Computed values

According to PBE+D3(BJ)+U, a (10-10) slab of zincite (zinc(II) oxide) (t_film = 11.2 Å) has an electron affinity of 4.72 eV. As measured, it has an electron affinity of 4.6 eV ((10-10) face).